Computed values

HfTe5 in Cmcm, neutral Hf vacancy, 36-atom cell, Te-rich; SevenNet-0+D3(BJ) (machine-learned potential); E_f 0.83 eV
PtSeTe in P3m1, #156, Sb-on-Pt substitution, 1 in 9; rSCAN (remark: doubtful); density of states within about 0.4 eV of the Fermi energy 0.321 states/eV per atom
MgAgSb in I-4m2, neutral Mg vacancy, under +1.2% of biaxial strain in the (001) plane, 24-atom cell; PBEsol; average outward movement of the atoms coordinating the defect site -0.070 Å; maximum host-atom displacement Δr_max 0.070 Å
Li4CaCdGe2 in R-3m, #166; PBE; a-axis lattice constant 4.615 Å; cell length c 23.29 Å
K3P in P63/mmc, #194, neutral K vacancy (11-fold site), 24-atom cell, K-rich; SCAN (remark: doubtful: it includes the strain energy of another functional's geometry); E_f 0.81 eV
tetragonal PbO, 2D sheet, 2 layers; HSE06@PBE; computed VBM–CBM gap 2.86 eV [expt.: bulk PbO (tetragonal alpha-PbO, P4/nmm): band gap 1.9 eV (optical measurement)]
stishovite (SiO2), neutral Si vacancy, 48-atom cell; PBE (remark: doubtful: the moment doesn't fit the electron count, so bands are partly filled on this k-mesh); net μ_spin per cell 3.006 Bohr magnetons; highest spin moment of any atom 0.328 Bohr magnetons
PdNiSi2 in P21, #4, (001) facet, 13.9 Å film; PBEsol; specific surface energy 0.85 J/m²